First-principles data

When Ga3BN3P (space group P3m1) is calculated with PET-OMAD-S (machine-learned potential), the volume per atom is 11.5 Å³/atom.
When PtMo2Ti (space group P42/mmc) is calculated with MACE-MPA-0 (machine-learned potential), the volume per atom is 15.7 Å³/atom.
We ran DFT (PBEsol) on NbSiAs (space group P4/nmm) ((110) in-plane biaxial strain of -3%) and found that its volume per atom is 15.1 Å³/atom. In the lab, unstrained NbSiAs (P4/nmm) shows a volume of 16.04 Å³/atom (diffraction).
When GeSi7 (space group P-4m2) (-1.5% uniaxial strain along [001]) is calculated with GFN1-xTB (tight binding), the volume per atom is 22.1 Å³/atom.
We ran DFT (PBEsol) on Cd2BeS3 (space group Cmc21) and found that its volume per atom is 20.5 Å³/atom.
When TiVC (space group R-3m) is calculated with r2SCAN meta-GGA, the volume per atom is 12.0 Å³/atom.
We ran DFT (PBEsol) on CdSb-type ZnAs (under an applied pressure of 16 GPa) and found that its volume per atom is 16.3 Å³/atom. When ZnAs (Pbca) at ambient pressure is measured, the volume is 19.46 Å³/atom (100 K, diffraction).
When AlIn2As3 (space group P3m1) is calculated with DFT (PBEsol), the volume per atom is 26.3 Å³/atom.
We ran r2SCAN meta-GGA on Al2InP2Sb (space group I-4m2) and found that its volume per atom is 25.0 Å³/atom.
We ran PET-MAD-S 1.6 (machine-learned potential) on GaBa2 (space group I4/mmm) and found that its volume per atom is 43.3 Å³/atom.
We ran rVV10 on BaSI (space group Immm) and found that its volume per atom is 39.0 Å³/atom.
When monoclinic wolframite NbScO4 (+1% axial strain in the [001] direction) is calculated with DFT (PBEsol), the volume per atom is 11.6 Å³/atom.
We ran DFT (PBEsol) on RuVW4 (space group P4/mmm) and found that its volume per atom is 14.9 Å³/atom.
We ran r2SCAN+rVV10 on MoTa4Nb (space group P3m1) and found that its volume per atom is 17.5 Å³/atom.
We ran DFT (PBEsol) on AlRu2 (space group P-3m1) (remark: not the ground state) and found that its volume per atom is 13.5 Å³/atom.
When VTi4HfN6 (space group P4/mmm) is calculated with DFT (PBEsol), the volume per atom is 9.6 Å³/atom.